Calculated properties

Formula  Space group  Theory  Atomic volume [A^3/atom]  observed
cubic CaSiO3 perovskite  Pm-3m  r2SCAN+D3(BJ)-ATM  9  CaSiO3 (P-1): volume = 13.23 Å³/atom (diffraction)